DFT results

calcite-type BO₃V (R3̄c); GGA-PBE; magnetization M: 0.40 μB per atom; vs experimental value: net moment 0.362 μB/atom (from static magnetisation)
Ag2MoI4O14 (C2/c); LDA; cell volume per atom: 13.2 A^3/atom; vs experimental value: volume 14.80 Å³/atom (293 K, diffraction)
Rb2Cu2TiS4 (P42/mcm); rVV10; cell volume per atom: 23.2 A^3/atom; vs experimental value: volume 22.95 Å³/atom (153 K, diffraction)
hexagonal BBi₃O₉Te (P6₃); PBE+D3; lattice parameter along the a axis: 8.870 Å; c-axis length: 5.801 Å; vs experimental value: a = 8.751, c = 5.898 Å (293 K, diffraction)
corundum-type Mg₄O₉Ta₂; rev-vdW-DF2 (remark: without LO-TO splitting); highest Γ-point phonon frequency: 799 cm-1; vs experimental value: highest zone-centre phonon 823 cm⁻¹ (powder, 84 K, Raman scattering)
chalcopyrite CuGaTe₂; B3LYP; lattice parameter along the a axis: 6.178 Å; c-axis length: 12.257 Å; vs experimental value: a = 6.013, c = 11.93 Å (chalcopyrite, 298 K)
rhombohedral Cr₂O₃ (R3̄c); RPBE; lattice parameter along the a axis: 4.999 Å; c-axis length: 13.893 Å; vs experimental value: a = 4.973, c = 13.57 Å (eskolaite, natural mineral, about 5% V for Cr)
trigonal In₂S₆Zn₃ (P3m1); r2SCANh; lattice parameter along the a axis: 3.876 Å; c-axis length: 18.196 Å; vs experimental value: a = 3.87, c = 18.9 Å (X-ray diffraction)
Heusler InMnNi₂; PBE0; lattice parameter along the a axis: 6.112 Å; vs experimental value: a = 6.068 Å
tetragonal GdRh₂Si₂ (I4/mmm); r2SCAN+D3 (remark: in its own antiferromagnetic order); magnetization M: 0.00 μB per atom
cubic ClH₄N (P4̄3m); r²SCAN; computed E_gap: 5.72 eV
monoclinic H₃O₄P (P2₁/c); HSE; lattice parameter along the a axis: 5.904 Å; b lattice parameter: 4.804 Å; c-axis length: 12.356 Å; lattice angle β: 96.69 deg
C40 Si₂Ta; optB88-vdW; enthalpy of formation: -0.34 eV atom⁻¹; vs experimental value: formation enthalpy -28.5 kcal/mol (hexagonal, 298 K)
β-FeNaO₂; r2SCANh; enthalpy of formation: -1.87 eV atom⁻¹; vs experimental value: formation enthalpy -698.3 kJ/mol (orthorhombic, 298 K)
geikielite (MgO₃Ti) (R3̄); r²SCAN (remark: the highest of several in any direction); ω_LO(Γ): 813 cm-1
AlN; r²SCAN; enthalpy of formation: -1.62 eV atom⁻¹; vs experimental value: formation enthalpy -80 kcal/mol (291 K)
CoBr2 (P-3m1); r2SCAN, Reuss's bound, as under hydrostatic pressure; bulk elastic modulus: 11 GPa; vs experimental value: bulk modulus 24.9 GPa
epsilon-I₄Te; optB88-vdW; enthalpy of formation: -0.10 eV atom⁻¹; vs experimental value: I4Te (phase not stated): formation enthalpy -45.18 kJ/mol (298.15 K, vapour pressure)
rock-salt LuN; BLYP; lattice parameter along the a axis: 4.815 Å; vs experimental value: a = 4.76 Å (powder)
Bi2Fe4O9 (Pbam); PBE+D3 (remark: D3 may have made this false); cell volume per atom: 13.5 A^3/atom; vs experimental value: volume 13.43 Å³/atom (diffraction)
monoclinic Bi₂Cl₈Hg₃S₂ (C2/m); r2SCAN, corrected for spin-orbit coupling; enthalpy of formation: -0.83 eV atom⁻¹
orthorhombic LaO₃Sc; HSE06+D3; computed E_gap: 5.91 eV; vs experimental value: band gap 6.0 eV (onset of optical conductivity)
CsCl-type LaAg (Pm-3m); BEEF-vdW; shear modulus of a randomly oriented polycrystal: 14.3 GPa; Young's modulus of a randomly oriented polycrystal: 39.1 GPa; polycrystalline Poisson's ratio ν: 0.364; C11: 57.8 GPa; C12: 43.0 GPa; C13: 43.0 GPa; vs experimental value: C11 60.3 GPa (270 K, elastic constant measurement), C12 43.2 GPa (270 K, elastic constant measurement)
monoclinic Cu₂GeS₃ (Cc); PBE0; Debye temperature: 356 K; vs experimental value: Debye temperature 254 K (300 K)
orthorhombic CdEuGeSe₄ (Ama2); RPBE; lattice parameter along the a axis: 11.104 Å; b lattice parameter: 10.990 Å; c-axis length: 6.843 Å; vs experimental value: a = 10.752, b = 10.627, c = 6.674 Å (293 K, X-ray diffraction, on the paper's own axes)
monoclinic AsK₃Nb₂Se₁₁ (Cc); r2SCAN+D4; enthalpy of formation: -0.85 eV atom⁻¹
α-O₈W₂Zr; RPBE; lattice parameter along the a axis: 9.363 Å; vs experimental value: a = 9.155 Å (302 K, diffraction)
rhombohedral Ir₃La (R3̄m); rev-vdW-DF2; cell volume per atom: 18.5 A^3/atom
zinc-blende AlP; OFR2; ν_TO(Γ): 435 cm-1; vs experimental value: zone-centre TO phonon 54.6 meV, or 440 cm⁻¹ (300 K)
rutile O₂Ti (P4₂/mnm); AM05; bulk elastic modulus: 221 GPa; vs experimental value: bulk modulus 203 GPa (rutile, isothermal, pressure derivative assumed 4, static compression)
triclinic CuO₄W (P1̄); revTPSS; cell volume per atom: 11.2 A^3/atom; vs experimental value: volume 11.02 Å³/atom (diffraction)
CsCl-type ITl; PBE0; lattice parameter along the a axis: 4.257 Å; vs experimental value: a = 4.21 Å (CsCl type)